Simulation summary

Fe3Mn2 [C2/m, no. 12], (001) surface, 8.8 Å thick by DFT (PBEsol) → total magnetic moment per atom 2.1 Bohr magnetons per atom
L12 PtFe3 by DFT (PBEsol) → total magnetic moment per atom 2.0 Bohr magnetons per atom [measured: Fe0.75Pt0.25 (alloy, Fm-3m): saturation moment per atom = 2.2 μB (magnetization)]
Ni2FeBe [P4/mmm, no. 123], (110) surface, 3.6 Å thick by DFT (PBE) → total magnetic moment per atom 0.9 Bohr magnetons per atom
PtNi [P-6m2, no. 187], (11-20) surface, 9.5 Å thick by DFT (PBE) → total magnetic moment per atom 0.6 Bohr magnetons per atom
cobalt aluminide (CoAl) [R-3m, no. 166], (10-10) surface, 6.2 Å thick by DFT (PBE) → total magnetic moment per atom 0.3 Bohr magnetons per atom
CoFe2Mn2 [C2/m, no. 12], (100) surface, 11.5 Å thick by DFT (PBEsol) → total magnetic moment per atom 2.0 Bohr magnetons per atom
L10 CoNi [P4/mmm], (110) surface, 8.6 Å film by DFT (PBEsol) → total magnetic moment per atom 1.2 Bohr magnetons per atom
Ni3Cu, (111) surface slab, ~8 Å thick, outermost Cu replaced by Co by DFT (r2SCAN) → total magnetic moment per atom 0.8 Bohr magnetons per atom
diiron arsenide (Fe2As) [P4/nmm, no. 129] by DFT (LDA) → total magnetic moment per atom 1.0 Bohr magnetons per atom
CoFe3 [Cmmm, no. 65], (010) surface, 4.0 Å thick by DFT (PBEsol) → total magnetic moment per atom 2.5 Bohr magnetons per atom
chromium(III) chloride (CrCl3) [P3_212, no. 153], 2D slab, thickness 1 layer by DFT (LDA) → total magnetic moment per atom 0.8 Bohr magnetons per atom
iron diantimonide (FeSb2), (010) surface slab, ~13 Å thick, outermost Sb replaced by Sn by DFT (PBEsol) (remark: doubtful) → total magnetic moment per atom 0.2 Bohr magnetons per atom
Heusler AlMn2V [Fm-3m, no. 225], (110) surface, 8.1 Å thick by DFT (r2SCAN) (remark: doubtful) → total magnetic moment per atom 1.0 Bohr magnetons per atom
Al2NiMn [P4/mmm, no. 123], (110) surface, 7.9 Å thick by DFT (LDA) → total magnetic moment per atom 0.6 Bohr magnetons per atom
NiMoSi [F-43m, no. 216], (110) surface, 9.9 Å thick by DFT (PBE) → total magnetic moment per atom 0.3 Bohr magnetons per atom
VHf2Se6 [C2/m, no. 12] by vdW-DF → total magnetic moment per atom 0.1 Bohr magnetons per atom
AgCo [R-3m, no. 166], (11-20) surface, 4.1 Å thick by DFT (PBE) → total magnetic moment per atom 0.9 Bohr magnetons per atom
CoCuLaGe2 [I-4m2, no. 119], (100) surface, 6.2 Å thick by DFT (PBEsol) → total magnetic moment per atom 0.0 Bohr magnetons per atom
CrPSe4 [C2/m, no. 12], 2D slab, 2-layer slab by hybrid DFT (HSE06) → total magnetic moment per atom 0.5 Bohr magnetons per atom
NbTiO4 [I-4m2, no. 119], (100) surface, 7.8 Å thick by DFT (r2SCAN) → total magnetic moment per atom 0.0 Bohr magnetons per atom
α′-FeCo, (110) surface, 4.0 Å thick by DFT (PBEsol) → total magnetic moment per atom 2.3 Bohr magnetons per atom
iron oxychloride (FeOCl) [Pmmn, no. 59], 2D slab, thickness 1 layer by rev-vdW-DF2 (remark: not the ground state) → total magnetic moment per atom 1.3 Bohr magnetons per atom
AlTiO3 [R-3, no. 148] by DFT (PBE) → total magnetic moment per atom 0.2 Bohr magnetons per atom
NiFeMn [Pmmm, no. 47], (110) surface, 8.0 Å thick by DFT (r2SCAN) → total magnetic moment per atom 2.2 Bohr magnetons per atom